Calculated properties

Crystal	Symmetry	Case	Theory	Remark	Result	experiment
AuNiBi2	No. 164	neutral missing Bi atom, 36 atoms per supercell	DFT (PBEsol)	doubtful	electronic density of states near the Fermi level (within about 0.4 eV) 0.517 states/eV per atom	-
(11-20) In3AlP4 surface	No. 166	film thickness 9.5 Å	DFT (PBEsol)	-	E_surf 0.71 J/m²	-
ZrW4Mo5	P4/mmm	(101) surface, 6.2 Å film	rev-vdW-DF2	-	theoretical Eg 0.00 eV	-
Au3Ag2In	P-6m2	(11-20) surface, 4.4 Å film	hybrid DFT (HSE06)	doubtful: it includes the strain energy of another functional's geometry	E_surf 0.80 J/m²	-
CsI2Br	Pnma	-	hybrid DFT (HSE06)	-	theoretical smallest valence-to-conduction band gap at the same k-point 3.056 eV	-
(010) AuCuNi3Sn2 surface	No. 8	film thickness 9.8 Å	N12	-	work function 4.21 eV	-
MgZn3O4	No. 63	-	HISS	-	theoretical widest gap in the density of states around EF 4.092 eV; theoretical energy of the lowest unoccupied state relative to the highest occupied state 4.092 eV	Mg0.25Zn0.75O (alloy, wurtzite, P63mc): band gap 3.8 eV (film, 300 K, optical absorption)
(100) ScZr2Co surface	No. 62	film thickness 12.3 Å	MACE-MPA-0 (machine-learned potential)	-	E_surf 1.68 J/m²	-
(010) HfTiV2O8 surface	No. 65	film thickness 9.9 Å	hybrid DFT (HSE06)	doubtful: it includes the strain energy of another functional's geometry	E_surf 0.80 J/m²	-
(10-10) Zr3O surface	No. 167	film thickness 8.1 Å	DFT (PBEsol)	-	E_surf 2.02 J/m²	-
La2RuSi	No. 160	-	optB88-vdW	doubtful: it includes the strain energy of another functional's geometry	formation enthalpy -0.43 eV atom⁻¹	-
La5Sn3Cl	No. 193	C replacing Cl, substituted fraction x = 1/4	BLYP	-	electronic density of states near the Fermi level (within about 0.4 eV) 0.784 states/eV per atom	-